DFT results

Crystal & Symmetry & Case & Method & Remark & Electron affinity (EA) [eV] & experiment \\
\hline
Mo5Se8Te2 & - & sheet & r2SCAN+rVV10 & - & 4.0 & - \\
SrSbO2Cl & P21/m & (110) slab, 10.5 Å film & HSE06 hybrid DFT & - & 2.4 & - \\
In3Ga2As2Sb3 & R3m & (11-20) slab, 8.8 Å film & HSE06 hybrid DFT & - & 3.7 & - \\
LiZnPO4 & I-4 & (100) surface, 11.8 Å film & DFT-LDA & - & 4.1 & - \\
MgHgS2 & Pna21 & (100) surface, 10.6 Å film & r2SCAN meta-GGA & - & 4.2 & - \\
NpI3 & Cmcm & sheet, 1 layer & HISS & - & 3.7 & - \\
epsilon-InSe & P-6m2 & sheet, 3 layers & optB88-vdW & - & 5.0 & InSe (layered, R3m): electron affinity 4.45 eV (few layers) \\
aluminum arsenate & P21 & (100) slab, 8.9 Å film & HSE06 hybrid DFT & doubtful: a missing or small moment may come from starting with too little spin, or none & 7.5 & - \\
SrLaCuSe3 & P21/m & (010) slab, 6.2 Å film & HISS+SOC & - & 2.9 & - \\
NdTeCl & - & (001) film, about 8 Å thick & DFT (PBEsol) & - & 5.4 & - \\
Mg2CdZn2S5 & I-4m2 & (100) slab, 5.9 Å film & r2SCAN+D3(BJ)-ATM & - & 3.4 & - \\
Ba2AuP & R-3m & (11-20) slab, 9.3 Å film & r2SCAN+D3(BJ) & - & 2.4 & - \\
PtSnSe & - & (100) film, about 9 Å thick, with Ge for the outermost Sn & HISS & - & 4.6 & - \\
Cu2CdSiS2Se2 & Fmm2 & (110) slab, 5.5 Å film & DFT (PBEsol) & - & 4.8 & - \\
AgHS & Ama2 & (110) slab, 10.8 Å film & HSE12s & - & 3.5 & - \\
scandium iodide & - & Ti_Sc in a sheet, 1 in 8 & DFT (PBEsol) & - & 4.7 & - \\
Ba2SrWO6 & C2/m & (010) surface, 9.0 Å film & r2SCAN+D3(BJ)-ATM & - & 2.5 & - \\
Na2PtS2 & Immm & (010) slab, 6.6 Å film & mTASK & - & 2.3 & - \\
rubidium tin trichloride & P21/m & (100) slab, 16.5 Å film & DFT (PBEsol) & - & 2.8 & - \\
Ag2HgGeSe4 & I-42m & (100) surface, 11.8 Å film & HSE06 hybrid DFT & - & 5.0 & - \\
Cd6SSe5 & P31m & (10-10) slab, 12.8 Å film & r2SCAN meta-GGA & - & 4.3 & - \\
Ba4BiI5 & Immm & (100) slab, 5.2 Å film & DFT (PBEsol) & - & 2.2 & - \\
MgV2O2F8 & - & neutral Vac_V in a sheet, 26-atom cell & r2SCAN+D3(BJ)-ATM & doubtful & 9.1 & - \\
PtS2 & P63mc & sheet, 4 layers & DFT-LDA & doubtful & 5.3 & - \\
CsLiCdO2 & P-1 & (010) slab, 16.9 Å film & HSEsol & - & 1.8 & - \\
CsCNSe & Pnma & (010) slab, 15.9 Å film & rSCAN & - & 1.1 & - \\
Sr4GaBi & C2/c & (001) slab, 12.3 Å film & r2SCAN meta-GGA & - & 2.4 & - \\
InAl4As4Sb & R3m & (11-20) slab, 8.3 Å film & DFT-LDA & - & 4.2 & - \\
barium hexafluoronickelate(IV) & R-3m & (11-20) slab, 7.3 Å film & SG4 & - & 6.8 & - \\
MgLu2TiO6 & R-3 & (11-20) slab, 8.1 Å film & DFT (PBEsol) & - & 2.9 & - \\
Zr3Se4Te2 & - & neutral V_Se (site 2 of 2) in a sheet, 27-atom cell & HSE06 hybrid DFT & doubtful & 4.6 & - \\
Cs2NaMnH6 & P-3m1 & (11-20) surface, 12.4 Å film & MS0 & - & 1.4 & - \\